First-principles data

Al5 B2 P7 (R3m), pressurized to 4 GPa by DFT-r2SCAN => average volume per atom 17.4 Å3/atom
Ga3 Rh4 Sc1 (R-3m) by vdW-DF3-opt1 => average volume per atom 14.1 Å3/atom
Fe1 Ni3 Pt4 (I4/mmm) by SevenNet-l3i5 (machine-learned potential) => average volume per atom 13.6 Å3/atom
MoZrTi2O8 (P422), at 4.5 GPa by DFT-r2SCAN => average volume per atom 10.0 Å3/atom
Au1 Ca2 I1 O2 (R-3m), under biaxial strain of +0.75% in the (10-10) plane by PET-MAD-S 1.6+D3(BJ) (machine-learned potential) => average volume per atom 21.3 Å3/atom
Nb1 S4 Y1 (C2/c) by DFT-PBEsol => average volume per atom 20.8 Å3/atom
TiAgAl3 (P3m1), at 15 GPa by DFT-r2SCAN => average volume per atom 16.0 Å3/atom
C40H42 (P-1), at 1 GPa by PET-OMAD-S+D3(BJ) (machine-learned potential) (remark: doubtful: it relaxed to a cell whose proportions differ from the given one's by over 8%) => average volume per atom 7.8 Å3/atom [experiment: C40H42 (P-1) at ambient pressure: volume 9.24 Å³/atom (100 K, diffraction)]
Au2 Ge1 (Fm-3m) by SCAN => average volume per atom 18.7 Å3/atom
Ge1 La2 Sn2 (Cmcm) by DFT-PBEsol => average volume per atom 28.2 Å3/atom
F5 Fe1 Rb2 (P4/mmm), +1.5% strain applied along the [001] axis by DFT-r2SCAN => average volume per atom 19.0 Å3/atom [experiment: unstrained F5 Fe1 Rb2 (Pnma): volume 16.48 Å³/atom (diffraction)]
Al1 Ga7 Se6 Te2 (P3m1), pressurized to 2 GPa by rev-vdW-DF2 => average volume per atom 24.8 Å3/atom
Ag3 Al4 Ba2 Li1 (P-4m2) by DFT-PBEsol => average volume per atom 22.9 Å3/atom
NaAlW2O8 (sodium aluminum double tungstate) (P-3m1) by DFT-HSE06 => average volume per atom 14.3 Å3/atom
Ba1 Ca2 Ge4 Sr1 Zn4 (C2/m) by DFT-PBEsol => average volume per atom 23.0 Å3/atom
Cd1 Pb6 Te7 (I4/mmm) by DFT-r2SCAN => average volume per atom 34.0 Å3/atom
Co4 Ga1 Mn3 (P4/mmm) by DFT-r2SCAN => average volume per atom 11.4 Å3/atom
Ag2 Au4 Cd3 (C2/m) by DFT-PBEsol => average volume per atom 18.0 Å3/atom
Pt1 Se1 Te1 (Pmn2_1) by SCAN+rVV10 => average volume per atom 22.6 Å3/atom
Mg1 Ni2 Si2 Zn3 (P3m1) by DFT-r2SCAN => average volume per atom 13.7 Å3/atom
Li3PSe4 (lithium tetraselenophosphate) (Pmn2_1) by DFT-r2SCAN => average volume per atom 23.2 Å3/atom
C1 Ge6 Pb5 (Pm) by DFT-PBEsol => average volume per atom 24.5 Å3/atom
TlSe-type InGaSe2 (I4/mcm), under biaxial strain of +3.6% in the (001) plane by optPBE-vdW => average volume per atom 28.8 Å3/atom
Nb2 V1 W3 (P4/mmm) by MACE-MPA-0 (machine-learned potential) => average volume per atom 16.3 Å3/atom